Simulation summary

BeTe (F-43m), (110) surface, 9.9 Å film by r2SCAN+D4 => ionization energy 5.52 eV
SrCdSbF(100) (P4/nmm), thickness t = 6.6 Å by RPBE => electron affinity (EA) 2.45 eV
SnPtS2Se2 (P3m1), antimony dopant on a sulfur site (Sb_S) (site 2 of 2), site fraction 1/8 by PBE+D3(BJ) (remark: doubtful) => net spin magnetic moment per cell 0.415 Bohr magnetons, largest atomic spin magnetic moment 0.026 Bohr magnetons
CdHgS2(11-20) (P3m1), thickness t = 6.2 Å by PET-OMat-S+D3(BJ) (machine-learned potential) => surface energy σ 0.43 J m⁻²
B3Al2P5 (Cm), zinc dopant on an aluminum site (Zn_Al) (site 1 of 2), site fraction 1/6 by GGA-PBE (remark: doubtful) => net spin magnetic moment per cell 0.192 Bohr magnetons, largest atomic spin magnetic moment 0.020 Bohr magnetons
KNa2BN2 (I4/mmm), copper dopant on a sodium site (Cu_Na), site fraction 1/10 by r2SCAN meta-GGA => cell parameter along the c axis 10.18 Å, avg. dopant–NN distance (4 neighbors) 2.210 Å, relative change in volume per atom 0.859 %
InGaO3 (R32), fluorine dopant on an oxygen site (F_O) (next to 2 Ga), site fraction 1/24 by GGA-PBEsol => unit-cell edge length a 5.304 Å, cell parameter along the c axis 13.95 Å, avg. dopant–NN distance (2 neighbors) 2.136 Å, relative change in volume per atom 1.779 %
B1 MgSe(110), thickness t = 11.7 Å by DFT-LDA => theoretical band gap E_g 1.04 eV [measured: bulk MgSe (zincblende, F-43m): band gap 4.0 eV]
ZrTiC(11-20) (R3m), thickness t = 4.8 Å by GGA-PBEsol => vacuum work function 3.22 eV
pyrite-type PtSb2 (Pa-3) by r2SCAN meta-GGA => formation energy -0.53 eV/atom [measured: formation enthalpy -159.6 kJ/mol, or -0.5514 eV/atom (powder, high-temperature direct synthesis calorimetry)]
rutile GeO2(100), thickness t = 17.7 Å by GGA-PBEsol => ionization energy 8.25 eV
Cd2GeSiO6 (R3), bismuth dopant on a silicon site (Bi_Si), site fraction 1/4 by GGA-PBEsol => net spin magnetic moment per cell 0.926 Bohr magnetons, largest atomic spin magnetic moment 0.123 Bohr magnetons
tetragonal LaVO4 (I41/amd), N substituting for O, 12.5% N by r2SCAN meta-GGA => net spin magnetic moment per cell 1 Bohr magnetons
BiSbSe2Te (R3m), sheet, 1 layer by PBE+D3(BJ) => cleaving energy 0.44 J m⁻²
wurtzite ZnTe(11-20) (P6_3mc), thickness t = 4.3 Å by GGA-PBE => mean distance to the closest neighbouring atom 2.587 Å, geometric slab thickness excluding atomic radii 2.588 Å, separation of the closest pair of atoms 2.587 Å
Pd, substitutional platinum (Pt_Pd), site fraction 1/27 by optB88-vdW (remark: doubtful) => DOS within ~0.4 eV of E_F 1.559 states/eV per atom
HfTi2(100) (C2/m), thickness t = 21.2 Å by GGA-PBE => vacuum work function 3.42 eV
SrCaW2O8 (I-4), vanadium dopant on a tungsten site (site 1 of 2), site fraction 1/4 by GGA-PBE => net spin magnetic moment per cell 1 Bohr magnetons, largest atomic spin magnetic moment 0.188 Bohr magnetons
HfZr3Mn8 (P3m1) by SevenNet-0 (machine-learned potential) => VRH shear modulus G 19.14 GPa, Young's modulus (Voigt–Reuss–Hill average) 55.27 GPa, ω_max(Γ) of the simulation cell 228.8 cm-1, ΔH_mix relative to ZrMn2 (P63/mmc) and HfMn2 (P63/mmc) -0.548 meV atom⁻¹, VRH Poisson's ratio 0.444, polycrystalline longitudinal sound velocity 4.711 km s⁻¹
Mn5Si3-type Mo5Si3, niobium dopant on a molybdenum site (Nb_Mo) (15-fold site), site fraction 1/20 by GGA-PBE => DOS within ~0.4 eV of E_F 0.815 states/eV per atom
ZrTi4N5(001) (I4/m), thickness t = 8.7 Å by GGA-PBE => vacuum work function 2.66 eV
HgSb2O6 (P-31m), phosphorus dopant on an antimony site (P_Sb), site fraction 1/6 by PBE+D4 (remark: doubtful: it includes the strain energy of another functional's geometry) => ΔE_sub -2.23 eV
In2B(001) (Pnnm), thickness t = 5.7 Å by GGA-PBE => surface energy σ 0.63 J m⁻²
MnS2(001) (Pa-3), thickness t = 5.4 Å by GGA-PBE (remark: doubtful) => vacuum work function 4.31 eV